Calculated properties

Within HSE06@PBE, cubic BaZrO<sub>3</sub> in Pm-3m is found to have a calculated minimum direct band gap of 5.266 eV. In the lab, it shows a smallest direct gap of 4.86 eV (cubic perovskite, UV-visible transmittance).